Calculated properties

In experiments on unstrained HZr (P42/mmc), the volume is 13.01 Å³/atom (diffraction). When γ-HZr (+1.6% biaxial strain in the (001) plane) is calculated with r2SCAN, the V/N is 13.3 A^3/atom.

When SrAsH (R3m) is calculated with vdW-DF-cx, the me* is 0.34 m_e.

We ran OFR2 on Al3Bi3In3P2Sb (Pmm2) and found that its V/N is 29.6 A^3/atom.

We ran r2SCAN+rVV10 on BrCd2Cl3O4Pb4 (P1) and found that its me* is 0.47 m_e.

We ran rigid-ion Morse (force field) on Ba2GeO6Ti (P4/mmm) and found that its C44 is 143.7 GPa, its polycrystalline Poisson's ratio ν (Hill average) is 0.277, its longitudinal sound speed in the polycrystalline material is 6.722 km/s, its isotropic aggregate VS is 3.732 km/s and its Debye temperature ΘD from the average sound velocity is 534.5 K.

We ran r2SCAN+SOC on AgInGa5 (P4/mmm) (+1.2% biaxial strain in the (110) plane) (remark: doubtful) and found that its strain-induced change in total energy is -1.148 meV per atom.

We ran r2SCAN on NdPb2Pd2 (I4/mmm) (remark: not the ground state; doubtful) and found that its E_form is -0.53 eV/atom.

In the lab, LuO4V (I41/amd) shows a volume of 12.80 Å³/atom (298 K, diffraction). When scheelite LuO4V is calculated with r2SCAN, the V/N is 11.4 A^3/atom.

When Co2FeNi (I-4m2) (-0.8% biaxial strain in the (001) plane) is calculated with HISS (remark: doubtful: the run may have ended in a false, metastable or unconverged electronic or spin state), the DOS near EF (about ±0.2 eV) is 0.433 states/eV per atom, the spin polarisation near the Fermi level is -57.02 % and the largest on-site spin moment is 3.249 μB.

When Sn4Te10V (P-3m1) (-1% uniaxial strain along [11-20]) is calculated with r2SCAN+D3(BJ) (remark: doubtful: it relaxed to a cell whose proportions differ from the given one's by over 8%), the net spin moment is 0.10 μB/atom.

We ran r2SCAN on Au2Fe4Pt (Cmmm) and found that its net spin moment is 1.74 μB/atom.

We ran PET-MAD-S 1.6 (machine-learned potential) on ordered InP0.5Sb0.5 (Pmc2_1) and found that its Debye temperature ΘD from the average sound velocity is 221.9 K.